Computed values

4H-SiC, biaxially strained by -2.4% in the (0001) plane | GW (G0W0@PBE) | calculated band-gap energy 2.92 eV; vs experiment: unstrained SiC (4H, P63mc): band gap = 3.23 eV (300 K)
Li$_2$GeTeO$_6$ [R3, #146], biaxially strained by +2% in the (0001) plane | GW (G0W0@PBE) | calculated band-gap energy 3.21 eV; vs experiment: unstrained Li2GeTeO6 (R3): band gap = 4.65 eV (powder, diffuse reflectance)
BaTeSe [Fmmm, #69], biaxially strained by +1% in the (010) plane | PBEsol | calculated band-gap energy 0.27 eV
SrAg$_4$PSb [R3m, #160], biaxially strained by -1% in the (0001) plane | PBEsol | calculated band-gap energy 0.00 eV